[mBJ] hexagonal sodium beryllium arsenide (NaBeAs) (P63/mmc, hexagonal), +2% (10-10) biaxial strain: theoretical band gap = 2.22 eV
[DFT (r2SCAN)] hexagonal yttrium cobalt aluminum sulfide (Y3CoAlS7) (P63, hexagonal): theoretical band gap = 0.00 eV
[DFT (r2SCAN)] orthorhombic intermetallic VRhCoNi (Pmmm, orthorhombic) (remark: doubtful): theoretical band gap = 0.00 eV
[DFT (r2SCAN)] triclinic copper zinc germanium sulfide (P1, triclinic): theoretical band gap = 0.67 eV; vs measured: Cu2ZnGeS4 (Pmn21): band gap 2.07 eV (10 K, polarized absorption)
[PBEsol+DMFT] orthorhombic intermetallic CoNi (Pmma, orthorhombic), under 20 GPa pressure: theoretical band gap = 0.00 eV
[DFT (r2SCAN)] pyrochlore bismuth stannate (Fd-3m, cubic), uniaxial strain ε = +1% along [110]: theoretical band gap = 3.11 eV; vs measured: unstrained Bi2Sn2O7 (phase not stated): optical gap 2.75 eV (Tauc plot, hydrothermal powder, UV-vis diffuse reflectance)
[hybrid DFT (HSE06)] RbAlSe2O8 (P-3m1), at 8 GPa: theoretical band gap = 5.43 eV
[hybrid DFT (HSE06)] fcc cobalt, uniaxial strain ε = -1% along [001]: theoretical band gap = 0.00 eV; vs measured: unstrained Co (A1, Fm-3m): band gap 0 eV (metallic, no gap)
[rev-vdW-DF2] trigonal MoHf2Se3Te3 (P3m1, trigonal): theoretical band gap = 0.00 eV
[HSEsol] pre-perovskite lead titanate: theoretical band gap = 3.45 eV
[DFT (LDA)] trigonal GeSnS2Te2 (P-3m1, trigonal), using the HfSnS2Te2 cell parameters: theoretical band gap = 0.00 eV
[hybrid DFT (HSE06)] orthorhombic scandium gallium aluminum phosphide (Sc3Ga2Al3P8) (Cmm2, orthorhombic), (001)-plane biaxial strain: +1.6%, cell clamped out of plane: theoretical band gap = 1.71 eV